Sr3(BO3)2 [C2/m]
functional: r2SCAN meta-GGA
formation enthalpy: -3.05 eV atom⁻¹

tetragonal La₂Zn₃Ga₄Sn [P4̄m2, #115]
functional: r2SCAN meta-GGA
absorption cross section per particle volume (C_abs/V) for a small sphere immersed in water, 400 to 700 nm: 11 μm²/μm³
absorption cross section per particle volume (C_abs/V) for a small sphere immersed in water, 700 to 1350 nm: 4.0 μm²/μm³

ScMgNiGa [F-43m]
functional: r2SCAN meta-GGA
volume: 16.2 Å^3/atom

HgSnSe [P3m1]
functional: r²SCAN+rVV10
density of states at the Fermi level: 0.13 per eV per atom

monoclinic Sc₂MnGe₂ [C2/m, #12]
functional: r2SCAN meta-GGA
ρλ along the worst axis: 95.8 ×10⁻¹⁶ Ω m²

CaFe3O5 [Cmcm]
functional: HSE06 hybrid DFT
largest sphere-integrated Fe moment magnitude: 3.92 Bohr magnetons
lab value: ordered moment = 4.124 μB (for Fe, 5 K, neutron powder diffraction)

Gd3Co3Ga [Cmcm]
functional: r2SCAN meta-GGA
volume: 19.7 Å^3/atom

cubic Ni₈N [Fm3̄m, #225]
functional: r2SCAN meta-GGA
d(log moment)/d(log volume): 2.09
bulk modulus (K): 220 GPa

tetragonal Ca₅AgZn₂ [I4/mcm, #140]
functional: r2SCAN meta-GGA
plasma frequency: 3.08 eV
r.m.s. Fermi speed: 3.70 ×10⁵ m/s
interconnect figure of merit ρλ: 20.6 ×10⁻¹⁶ Ω m²
plasma frequency along the direction where it is lowest: 2.90 eV
max. plasma freq.: 3.17 eV
figure of merit ρλ along the optimal transport axis: 19.9 ×10⁻¹⁶ Ω m²

ZnIn2CrO6 [P1]
functional: r²SCAN+U
V_zz at the Zn nucleus: 4.87 ×10²¹ V/m²
asymmetry parameter of the electric field gradient at Zn: 0.22
magnitude of e²qQ/h at the Zn site: 14.4 MHz
highest NQR transition frequency for Zn: 4.27 MHz
V_zz at the Cr nucleus: -7.41 ×10²¹ V/m²
asymmetry parameter of the electric field gradient at Cr: 0.52

NaAsTe2 [C2]
functional: r²SCAN+rVV10
theoretical energy band gap: 0.66 eV

FrGdZnTe3 [Cmcm]
functional: r²SCAN+rVV10
theoretical minimum direct band gap: 1.76 eV
theoretical electronic band gap E_g with SOC included: 1.53 eV

Cu3Au-type ScPt₃
functional: r2SCAN meta-GGA
mean Bader basin volume V_Bader of Sc: 9.1 Å³
mean Bader basin volume V_Bader of Pt: 17.9 Å³

tetragonal BaHfIr [P4/nmm, #129]
functional: r2SCAN meta-GGA
hyperbolic window width: 0.00 eV
mean imaginary dielectric constant ε₂ due to interband transitions at wavelengths of 800 to 2500 nm: 18

rhombohedral K₂Hf(OH)₆ [R3̄, #148]
functional: r²SCAN+rVV10
volume: 10.5 Å^3/atom

rhombohedral Sr₃V(BO₃)₃ [R3̄, #148]
functional: r²SCAN+U
mean net atomic charge of Sr from Bader analysis: 1.65 e
mean net atomic charge of V from Bader analysis: 2.01 e
mean net atomic charge of B from Bader analysis: 2.40 e
mean net atomic charge of O from Bader analysis: -1.57 e

SrPd4O8 [R-3m]
functional: r2SCAN meta-GGA
Pugh's ductility index (B/G): 2.20
compressional wave velocity: 5.02 km/s
shear wave velocity: 2.67 km/s
Debye sound velocity v_D: 2.98 km/s
θ_D: 358 K
κ_min: 0.94 W m-1 K-1

rhombohedral Ba₂Be₂HfO₆ [R3̄m, #166]
functional: r²SCAN + spin-orbit coupling
VB spin splitting: 0.00 meV
valence-band spin-splitting strength α_v: 0.00 eV Å
SOC-induced conduction-band spin splitting: 0.00 meV
linear spin-splitting coefficient of the conduction band: 0.00 eV Å

tetragonal SrCrIrP₂ [I4̄m2, #119]
functional: r2SCAN meta-GGA
plasma frequency: 3.24 eV
r.m.s. Fermi speed: 4.67 ×10⁵ m/s
interconnect figure of merit ρλ: 22.5 ×10⁻¹⁶ Ω m²
plasma frequency along the direction where it is lowest: 2.03 eV
max. plasma freq.: 3.70 eV
figure of merit ρλ along the optimal transport axis: 17.5 ×10⁻¹⁶ Ω m²

tetragonal GaP (gallium phosphide) [P4₂/mnm, #136]
functional: r2SCAN meta-GGA
hole effective mass in the ab plane: 0.51 m0
hole effective mass along the c axis: 0.98 m0
lab value: GaP (F-43m): hole mass = 0.67 m_e (300 K); GaP (cubic, F-43m): hole mass = 0.6 m_e

tetragonal CuScOSe [P4/nmm, #129]
functional: r2SCAN meta-GGA
Pugh's ductility index (B/G): 2.75
compressional wave velocity: 5.11 km/s
shear wave velocity: 2.53 km/s
Debye sound velocity v_D: 2.84 km/s
θ_D: 344 K
κ_min: 0.94 W m-1 K-1

orthorhombic Sr₂NiRhSn₄ [Amm2, #38]
functional: r2SCAN meta-GGA
imaginary dielectric function ε_2 (interband only) at 3 eV: 13
imaginary dielectric function ε_2 (interband only) at 5 eV: 8.0

4Ha-tantalum diselenide
functional: r²SCAN+rVV10
mean net atomic charge of Ta from Bader analysis: 1.64 e
mean net atomic charge of Se from Bader analysis: -0.82 e

YAgSnSe3 [Cmcm]
functional: r2SCAN meta-GGA
E_above_hull: 91 meV/atom
E_coh per atom: 3.99 eV atom⁻¹
density: 6.13 g/cm³
formation energy E_f calculated with spin–orbit coupling (SOC): -1.011 eV atom⁻¹